{"formula": "orthorhombic GeH3Cl", "sg": "#36", "case": "at 1 GPa", "xc": "r²SCAN+D3(BJ)", "lowest optical-branch frequency at the BZ center (negative for an imaginary mode) [cm^-1]": 54.33}
{"formula": "SrAuS2", "sg": "R-3m", "xc": "MACE-MPA-0 (machine-learned potential)", "remark": "doubtful: the cell's symmetry or starting geometry may have kept it from a lower structure", "formation enthalpy [eV per atom]": -0.9}
{"formula": "1:2 ordered perovskite Ba3CoNb2O9", "xc": "GAM", "density of electronic states g(E) within roughly 0.4 eV on either side of the Fermi level [states/eV per atom]": 0.231, "spin polarization near EF [%]": -99.99, "maximum atom-resolved spin moment [Bohr magnetons]": 2.625, "experiment": "ordered moment = 0.97 μB (for Co, 0.24 K, neutron powder diffraction)"}
{"formula": "Ga2Al4P3Sb3", "sg": "P-4m2", "case": "-3.6% biaxial strain in the (001) plane", "xc": "MACE-MPA-0 (machine-learned potential)", "cell volume per atom [Å³ per atom]": 24}